First-principles data

Crystal	Space group	System	Theory	Remark	Result	measured
Cd2 Pb3 S3 Te2(11-20)	R3m, no. 160	6.3 Å film	PET-OMAD-S (machine-learned potential)	-	surface formation energy 0.4 J/m²	-
rocksalt lithium bromide	Fm-3m, no. 225	-	SCAN	-	theoretical minimum direct band gap 5.868 eV	band gap 7.6 eV (rock salt, mostly low-temperature values)
Bi4S3Te3	P-1	neutral S-on-Te antisite (3-fold site), 30-atom cell, from the pure elements	SevenNet-0+D3(BJ) (machine-learned potential)	-	defect formation enthalpy ΔHf -0.3 eV	-
PdSe (palladium monoselenide)	P6_3/mmc, no. 194	(10-10) slab, 13.3 Å film	PW91	-	theoretical energy gap 0.0 eV	PdSe (B34, P42/m): band gap 0.2 eV (polycrystal, thermal gap, n-type)
Co1 Ni1 S2	P-3m1, no. 164	-	PBE	-	density of states within about 0.2 eV of the Fermi energy 0.852 states/eV per atom; average electron speed at the Fermi level 3.087 10⁵ m/s	-
2H-tantalum disulphide	-	N at the S position, 1 in 16	optB88-vdW	doubtful: it includes the strain energy of another functional's geometry	substitutional energy 1.3 eV	-
alpha-tungsten monoboride	-	-	PBEsol	-	E_f -0.4 eV atom⁻¹	formation enthalpy -71.1 kJ/mol (tetragonal, 298 K)
L10 NiFe	P4/mmm	(101) surface, 8.2 Å film	r2SCAN	-	workfunction 4.9 eV	-
Al1 As4 Ga3	Cm, no. 8	neutral vacancy on the Ga sublattice (site 1 of 3), 32-atom cell	r2SCAN+D3(BJ)	-	maximum site-projected spin moment 0.180 μ_B	-
S1 Se3 W2	P-6m2, no. 187	neutral Se on the S site, 36-atom cell, from the pure elements	PET-OMAD-S (machine-learned potential)	doubtful: it includes the strain energy of another functional's geometry	defect formation enthalpy ΔHf 0.4 eV	-
α-quartz germanium(IV) oxide(0001)	P3_121, no. 152	9.5 Å film	HSE06@PBE	-	theoretical energy gap 5.4 eV	bulk GeO2 (hexagonal, quartz type, P3121): band gap 6.6 eV
InP (indium monophosphide)	-	(1 1 0) slab, 22.9 Å film	PBE	-	electron affinity (EA) 4.2 eV	electron affinity 4.4 eV ((110) face, derived from the photoelectric threshold)
WTe2 (tungsten(IV) telluride)	-	I at the Te position in a sheet, under +2% of biaxial strain in its plane, 12.5% I	PBEsol	doubtful	workfunction 3.7 eV	-
TaNb2Co8Ni	Pmm2	Mn substituting for Co (site 4 of 8), 12.5% Mn	LDA	-	density of states within about 0.4 eV of the Fermi energy 1.122 states/eV per atom; spin polarization near the Fermi level -4.19 %; maximum site-projected spin moment 1.325 μ_B	-
Rb2TeBr6 (rubidium hexabromotellurate(IV))	Fm-3m, no. 225	-	MACE-MPA-0 (machine-learned potential)	-	E_f -1.2 eV atom⁻¹	-
Cd1 Ge1 O6 Si1 Zn1	R3, no. 146	Ga at the Cd position, 1 in 4	PBEsol	-	substitutional energy 0.4 eV	-
Ge1 Si9	R3m, no. 160	Al at the Si position (site 4 of 9), 1 in 36	HSEsol	doubtful	net magnetic moment of the simulation cell (spin only) 0.000 μ_B; maximum site-projected spin moment 0.000 μ_B	-
C1 Te2 Ti2	I4/mmm, no. 139	isolated sheet, 2 layers	LDA	-	workfunction 4.8 eV	-
3C-carborundum(1 1 0)	-	4.6 Å film, hydrogen-capped	SCAN	-	electron affinity (EA) 2.4 eV	-
Co1 Cu1(11-20)	P-6m2, no. 187	5.0 Å film	vdW-DF-cx	-	density of states within about 0.2 eV of the Fermi energy 1.160 states/eV per atom; spin polarization near the Fermi level -71.30 %; maximum site-projected spin moment 1.879 μ_B	-
EuB6 (europium hexaboride)	Pm-3m, no. 221	(1 1 0) slab, 14.6 Å film	PBEsol	-	net spin moment 1.0 μB per atom	-
C1 Ge1 Si1 Sn1(11-20)	P3m1, no. 156	7.5 Å film	r2SCAN	doubtful: it includes the strain energy of another functional's geometry	surface formation energy 1.0 J/m²	-
Al1 Ga1 In2 Sb4	P1, no. 1	Ge at the Ga position, 1 in 4	r2SCAN+SOC	doubtful: it includes the strain energy of another functional's geometry	substitutional energy 1.2 eV	-
Ir1 Mn3	-	film, in (0001) orientation,, about 8 Å thick, with Mg for the outermost Mn	PBEsol	-	density of states within about 0.2 eV of the Fermi energy 1.011 states/eV per atom	-